Simulation summary

## In4Ga4SSe7 (space group P3m1), +1.5% biaxial strain in the (0001) plane
revPBE+D3(BJ) results
calculated band gap: 0.40 eV

## VSiC2 (space group P3m1)
PBEsol results
density of states within about 0.2 eV of the Fermi energy: 0.423 states/eV per atom

## Pt2SSe3 (space group P3m1)
PBE+D3(BJ) results
density of states within about 0.4 eV of the Fermi energy: 0.233 states/eV per atom

## AlInO6Sc2 (space group R3)
MACE-MPA-0+D3(BJ) (machine-learned potential) results
bulk modulus B_0: 181 GPa

## ZnTiWO6 (space group Cm)
PBE results
effective mass of electrons: 1.51 m₀

## CCo4Mn2Mo6 (space group Fd-3m)
PBE results
a-axis lattice constant: 10.90 Å

## CaF2 (space group Fm-3m)
PBE results
calculated lowest direct band-gap energy E_dir: 7.355 eV
measured: smallest direct gap 12.1 eV (far-UV reflectance)

## Si5Sn7 (space group P3m1)
PET-OMat-S (machine-learned potential) results
ΔH_f: 0.17 eV per atom

## AuCuO2 (space group R-3m)
PBEsol results
average volume per atom: 14.0 Å³/atom

## Hf2LiO6Sb (space group I-42m), at 2 GPa
HSE06@PBE results
calculated lowest direct band-gap energy E_dir: 2.743 eV

## HfN2Nb (space group C2/m), R-3m order
r2SCAN+rVV10 results
calculated band gap: 0.00 eV

## NbO4Sc (space group P-4m2), on the lattice of YNbO4
r²SCAN results
remark: doubtful
effective mass of electrons: 0.68 m₀

## BaSrTa2O6 (space group Amm2), at 8 GPa
PET-OMat-S (machine-learned potential) results
average volume per atom: 13.0 Å³/atom

## CaPbPBr (space group Pmm2)
r²SCAN results
calculated band gap: 0.18 eV

## Ba3O9SnTi2 (space group Pmm2)
PBEsol results
remark: doubtful
reciprocal of the direction-averaged inverse hole effective mass: 1.167 m₀

## TaNbV (space group Imma), -2.25% biaxial strain in the (001) plane, other dimensions held
PBE results
calculated band gap: 0.00 eV